Computed values

* DyOCl (space group P4/nmm): r2SCAN meta-GGA average volume per atom 17 Å^3/atom
* Zr25Te48 (space group P-31m): r2SCAN meta-GGA average volume per atom 32 Å^3/atom
* Cu(NO3)2 (space group Pmc2_1): r2SCAN+U+rVV10 average volume per atom 13 Å^3/atom [observed: Cu(NO3)2 (Pmn21): volume 12.92 Å³/atom (diffraction)]
* Ni(IO3)2 (space group Pa-3): r2SCAN+U average volume per atom 17 Å^3/atom
* Cs2C2O4 (space group Pbam): r2SCAN meta-GGA average volume per atom 19 Å^3/atom [observed: Cs2C2O4 (P21/c): volume 19.46 Å³/atom (diffraction)]
* ErY2CuO6 (space group C2/m): r2SCAN meta-GGA average volume per atom 14 Å^3/atom
* Na2SnSe3 (space group Cmc2_1): r2SCAN+rVV10 average volume per atom 30 Å^3/atom
* VO2F (space group Pcca): r2SCAN+rVV10 average volume per atom 14 Å^3/atom
* HfBr3 (space group P6_3/mcm): r2SCAN+rVV10 average volume per atom 30 Å^3/atom
* K2BaP4 (space group Cmcm), no spin: r2SCAN meta-GGA average volume per atom 28 Å^3/atom
* LiMg7(IO4)(SO4)7 (space group P1): r2SCAN0 average volume per atom 11 Å^3/atom
* LaCo12B6 (space group R-3m): r2SCAN meta-GGA average volume per atom 10 Å^3/atom
* PbCu12Cd6Ge5Te24 (space group C2): HSEsol average volume per atom 28 Å^3/atom
* CoNb4S9 (space group Cm): r2SCAN+rVV10 average volume per atom 22 Å^3/atom
* Na11AgBiNb3O16 (space group Cm): r2SCANh average volume per atom 12 Å^3/atom
* GdAg4Ir3(SO4)8 (space group C2/m): r2SCAN meta-GGA average volume per atom 13 Å^3/atom
* Sr5CaSi2O10 (space group C2/c): HSE06 hybrid DFT average volume per atom 14 Å^3/atom
* Ta2Re2C2N (space group P6_3/mmc): r2SCAN meta-GGA average volume per atom 11 Å^3/atom
* NiPd3Ge3As (space group Pm): r2SCAN meta-GGA average volume per atom 16 Å^3/atom
* Zn4Ti3Ge3O16 (space group P1): r2SCAN meta-GGA average volume per atom 10 Å^3/atom
* BaMoO4 (space group Pna21): r2SCAN+U average volume per atom 17 Å^3/atom [observed: BaMoO4 (I41/a): volume 16.67 Å³/atom (298 K, diffraction)]
* LiCo3Al4 (space group Im-3m): r2SCAN meta-GGA average volume per atom 12 Å^3/atom
* Sc5Ni2Sb (space group I4/mcm): r2SCAN meta-GGA average volume per atom 20 Å^3/atom
* Mg11ZnSe12 (space group P3m1): r2SCAN+rVV10 average volume per atom 20 Å^3/atom
* Ba9Hf7O21 (space group P4/mmm): r2SCAN meta-GGA average volume per atom 16 Å^3/atom
* LaCo3Pt2 (space group P6/mmm): r2SCAN meta-GGA average volume per atom 17 Å^3/atom
* IrPd2Al2Pb (space group I4/mmm): r2SCAN meta-GGA average volume per atom 18 Å^3/atom
* LiCu3Ti2O6 (space group C2/m): r2SCAN meta-GGA average volume per atom 11 Å^3/atom
* Na2O2 (space group P-62m): r2SCAN+rVV10 average volume per atom 12 Å^3/atom [observed: volume 12.40 Å³/atom (diffraction)]
* CaV3O4 (space group Pmma): r2SCAN+U average volume per atom 11 Å^3/atom
* CaMgSbBr (space group P6_3mc): r2SCAN+rVV10 average volume per atom 31 Å^3/atom
* GaPaO4 (space group I41/a): HSE06 hybrid DFT average volume per atom 12 Å^3/atom